First-principles data

GeHf2 (I4/mcm, No. 140), ε_biax = -2% in the (001) plane / PET-OMat-S (machine-learned potential) / lowest optical-branch frequency at the BZ center (negative for an imaginary mode) 88.53 cm⁻¹
C40 CrSi2 (P6222, No. 180), ε_biax = -0.5% in the (0001) plane / r²SCAN / lowest optical-branch frequency at the BZ center (negative for an imaginary mode) 210.6 cm⁻¹ / isotropic average of the lattice thermal conductivity tensor at 300 K 29.78 W m-1 K-1 / lattice thermal conductivity κ⊥ (normal to c) at 300 K 27.44 W m-1 K-1 / κL along the c axis at 300 K 34.46 W m-1 K-1 / isotropic average of the lattice thermal conductivity tensor at 300 K in the absence of isotopic disorder 31.94 W m-1 K-1 [experiment: unstrained CrSi2 (P6222): thermal conductivity 10.2 W/(m K) (300 K, bulk sample), thermal conductivity 10.5 W/(m K) (single crystal, in the basal plane, 300 K, less the electrons' part), thermal conductivity 14.5 W/(m K) (single crystal, along c, 300 K, less the electrons' part)]